{"compound": "chalcopyrite AgAlS₂", "method": "DFT-r2SCAN", "mean atomic volume [A^3/atom]": 21.2, "expt.": "volume = 20.80 Å³/atom (diffraction)"}
{"compound": "vacancy-ordered double perovskite K₂TiCl₆", "method": "r²SCAN+rVV10", "B_0 [GPa]": 21}
{"compound": "monoclinic AgIn₂Se₃I", "space_group": "Cm", "method": "r²SCAN+rVV10", "mean atomic volume [A^3/atom]": 30.4}
{"compound": "wurtzite-derived Zn₂PN₃", "method": "DFT-r2SCAN", "formation energy from the elements [eV/atom]": -0.55}
{"compound": "tetragonal MgIn₂S₄", "space_group": "I4̄2m", "method": "DFT-r2SCAN", "formation energy from the elements [eV/atom]": -1.00}
{"compound": "rhombohedral LuInSe₂", "space_group": "R3̄m", "method": "r²SCAN+rVV10", "theoretical density [g cm⁻³]": 6.91, "formation energy ΔE_cp relative to the most competing phases [meV per atom]": 38, "E_coh per atom [eV/atom]": 4.59}
{"compound": "tetragonal Zn₂GeS₄", "space_group": "I4̄2m", "method": "DFT-r2SCAN", "mean atomic volume [A^3/atom]": 21.2}
{"compound": "rhombohedral Ca₂PI", "space_group": "R3̄m", "method": "a fit to the RPA's screening (on r²SCAN's bands)", "screening parameter [Å⁻¹]": 1.20}
{"compound": "chalcopyrite CuGaSe₂", "method": "DFT-r2SCAN", "formation energy from the elements [eV/atom]": -0.57, "expt.": "formation enthalpy = -316.6 kJ/mol"}
{"compound": "orthorhombic LaRh₅Si₂", "space_group": "Immm", "method": "DFT-PBEsol", "formation energy from the elements [eV/atom]": -0.80}
{"compound": "chalcopyrite CuAlS₂", "space_group": "I4̄2d", "method": "DFT-HSE06", "calculated direct band gap [eV]": 3.16, "expt.": "band gap = 3.5 eV (chalcopyrite)"}
{"compound": "rhombohedral ScInS₂", "space_group": "R3̄m", "method": "r²SCAN+rVV10", "mean atomic volume [A^3/atom]": 22.3}
{"compound": "monoclinic CuIn₂Te₃I", "space_group": "Cm", "method": "r²SCAN+rVV10", "formation energy from the elements [eV/atom]": -0.40}
{"compound": "rhombohedral Ca₂SbBr", "space_group": "R3̄m", "method": "r²SCAN+rVV10", "G [GPa]": 17, "Young modulus [GPa]": 42}
{"compound": "tetragonal CaCu₂Sn₂", "space_group": "I4/mmm", "method": "DFT-r2SCAN", "total magnetic moment per atom [μ_B/atom]": 0.00}
{"compound": "K2PtCl6-type Rb₂TiCl₆", "method": "r²SCAN+rVV10", "G [GPa]": 10, "Young modulus [GPa]": 26}
{"compound": "NiAs-type RhBi", "space_group": "P6₃/mmc", "method": "DFT-r2SCAN", "mean atomic volume [A^3/atom]": 21.0, "expt.": "volume = 20.55 Å³/atom (diffraction)"}
{"compound": "chalcopyrite AgAlSe₂", "space_group": "I4̄2d", "method": "DFT-HSE06", "calculated energy gap [eV]": 2.31, "expt.": "band gap = 2.55 eV"}
{"compound": "vacancy-ordered double perovskite Cs₂SnCl₆", "method": "r²SCAN+rVV10", "B_0 [GPa]": 15}
{"compound": "ScInSe2", "space_group": "R-3m", "method": "DFT-r2SCAN", "optical dielectric constant calculated with r2SCAN": 10.81}
{"compound": "rhombohedral TlLuTe₂", "space_group": "R3̄m", "method": "r²SCAN+rVV10", "theoretical density [g cm⁻³]": 7.99, "formation energy ΔE_cp relative to the most competing phases [meV per atom]": -50, "E_coh per atom [eV/atom]": 4.14, "expt.": "density = 7.73 g/cm³ (α-NaFeO2 type, X-ray density)"}
{"compound": "monoclinic AgGa₂Te₃I", "space_group": "Cm", "method": "DFT-HSE06", "calculated direct band gap [eV]": 1.33}